First-principles data

- TaTi (Pm-3m), (110) face, 11.6-Å-thick slab: PW91 work function Φ 4.6 eV
- GaAlO3 (R3c): PBEsol a 4.883 angstrom, c lattice constant 13.18 angstrom, crystal density 5.297 g/cc, mean nearest-neighbor separation 1.883 angstrom, smallest interatomic separation 1.875 angstrom
- MgTe3 (P-421m), (100) surface, 3.9 Å film: RPBE (remark: doubtful: it includes the strain energy of another functional's geometry) γ_surf 0.2 J/m²
- Zr2Ni (I4/mcm), with +1.2% equibiaxial strain applied parallel to (001): PBE DOS within ~0.4 eV of E_F 1.072 states/eV per atom
- TiO2(B) (C2/m), (110) surface, 7.1 Å film: PBEsol calculated electronic band gap 2.8 eV [observed: TiO2 (TiO2 (B), C2/m): band gap 3.0 eV (n-type)]
- TaSnTe4 (P2/m), freestanding sheet, 1L: PBEsol work function Φ 5.2 eV
- Nb2STe2Se, freestanding sheet: HSE03 calculated electronic band gap 0.0 eV
- ordered Hf0.5Zr0.5O2 (Pmmn), (100) face, 8.9-Å-thick slab: HSE06@PBE electron affinity (EA) 1.4 eV
- ZrWTe8 (P422): revPBE calculated electronic band gap 0.0 eV
- Cs2PdC2 (P-3m1), (11-20) face, 8.6-Å-thick slab: PBE γ_surf 0.3 J/m²
- ordered PbSe0.5Te0.5 (P4mm): r2SCAN calculated max. energy gap near E_F 0.667 eV, calculated energy gap between occupied and unoccupied states 0.667 eV [observed: PbSe0.5Te0.5 (alloy, Fm-3m): band gap 0.3 eV (300 K, optical gap)]
- SiSeS (I212121): SevenNet-l3i5+D3(BJ) (machine-learned potential) formation enthalpy -0.6 eV/atom
- Mg3ZnSe4 (R-3m), (11-20) surface, 9.6 Å film: PET-MAD-S 1.6 (machine-learned potential) γ_surf 0.7 J/m²
- ZnI2O6 (P3): PBE+D3 calculated electronic band gap 2.8 eV [observed: ZnI2O6 (P21): band gap 3.9 eV (powder, optical absorption edge)]
- CoNiSi2 (Pmm2), (110) face, 8.7-Å-thick slab: PBE work function Φ 4.9 eV
- CdSbS2Cl (Pnma), (001) face, 19.2-Å-thick slab: HSE06 electron affinity (EA) 4.3 eV
- CdZnSeTe (P3m1), (11-20) face, 8.5-Å-thick slab: revPBE IP 5.3 eV
- Sn2SSe (Amm2), sheet, 4 layers: LDA (remark: doubtful) electron affinity (EA) 4.1 eV
- MoSiC2 (P-4m2), Sb(Mo), substituted fraction x = 1/8: PET-OMat-S (machine-learned potential) substitutional energy 0.9 eV
- NaMnP (P4/nmm), (100) face, 11.1-Å-thick slab: PBE DOS within ~0.2 eV of E_F 0.560 states/eV per atom, near-E_F spin polarization -40.16 %, maximum local spin moment 2.567 μ_B
- zinc-blende HgSe (F-43m), (110) surface, 8.7 Å film: PBEsol γ_surf 0.2 J/m²
- NbMoS4 (Pmma), freestanding sheet, 1L: LDA DOS within ~0.2 eV of E_F 0.494 states/eV per atom
- hcp gold, (0001) face, 17.1-Å-thick slab: revPBE+D3(BJ) (remark: doubtful) γ_surf 1.7 J/m² [observed: Au (Fm-3m): mean surface energy 1.41 J/m² (at melting point, in vacuum, zero creep)]
- W2Mo5 (C2/m): PBE atomic volume 16 Å³/atom